Q: What does DFT (LDA) give for 1T-hafnium(IV) selenide ((0001) biaxial strain, ε = -3%)?
A: The average volume per atom is 22 Å3/atom.

Task: estimate the DFT-PBE result for Ga2BAs3 (P3m1) ((0001) biaxial strain, ε = +1%).
Answer: theoretical Eg 0.0 eV

Task: estimate the DFT-HSE06 result for a nanosheet of Cr3Se4 (remark: doubtful: the cells may be in different spin or electronic states, so their differences needn't come from the stated change).
Answer: largest on-site spin moment 3.715 μ_B

Task: estimate the rigid-ion Morse (force field) result for Sr2ZrSnO6 (P4/m) ((110) biaxial strain, ε = +0.5%).
Answer: strain energy Es 0.797 meV atom⁻¹ and mean in-plane stress σ∥ (positive = tensile) 1.834 GPa

Q: What does r2SCAN+D3(BJ) give for t-tellurium ((0001) biaxial strain, ε = +1.6%)?
A: The lattice strain Δd/d0 of the (0001) planes is -0.980 %.

Q: What does DFT-PBEsol give for Ba6SiGeO10 (I-42m) ((110) biaxial strain, ε = -0.5%)?
A: The strain energy Es is 0.408 meV atom⁻¹ and the mean in-plane stress σ∥ (positive = tensile) is -0.745 GPa.

Q: What does rev-vdW-DF2 give for TiSiTe2 (Pmm2) (remark: without LO-TO splitting)?
A: The highest phonon wavenumber at q = 0 (without LO–TO splitting) is 264 cm-1.

Q: What does DFT-PBE give for HfCo3B2 (R-3m)?
A: The enthalpy of formation is -0.6 eV/atom.

Task: estimate the SevenNet-0 (machine-learned potential) result for In3ScO6 (R-3) (R-3 configuration, 50% heteroatomic pairs).
Answer: aggregate shear-wave velocity VS 3.011 km/s and ΘD (elastic) 428.3 K

Task: estimate the DFT-PBE result for PtNi4 (R-3m) ((0001) in-plane biaxial strain of +2%, no out-of-plane cell relaxation).
Answer: average distance from each atom to its closest neighbor 2.524 Å, shortest Pt–neighbor distance in the first coordination shell 2.666 Å and first-shell Pt bond distance (max.) 2.682 Å

Q: What does DFT-PBE give for Cu2PbO2 (C2/c) ((001) biaxial strain, ε = -2.25%)?
A: The strain energy Es is 3.972 meV atom⁻¹ and the mean in-plane stress σ∥ (positive = tensile) is -1.444 GPa.

Q: What does DFT-r2SCAN give for InAl2N3 (Immm)?
A: The theoretical lowest direct bandgap is 3.053 eV.

Task: estimate the SevenNet-0 (machine-learned potential) result for Sn3Si4C5Ge2 (Cm) ((001) in-plane biaxial strain of -2.4%, no out-of-plane cell relaxation).
Answer: mean in-plane stress σ∥ (positive = tensile) -3.425 GPa

Q: What does DFT-PBEsol give for a nanosheet of Sb2STe2?
A: The me* is 0.12 m₀.

Task: estimate the DFT-HSE06 result for a nanosheet of MnBi2Te4.
Answer: electron affinity χ 3.9 eV

Q: What does DFT-HSE06 give for BP (P63/mmc)?
A: The theoretical lowest direct bandgap is 0.526 eV.
Experiment gives BP (F-43m) a smallest direct gap of 4.25 eV (film, photo- and electroreflectance).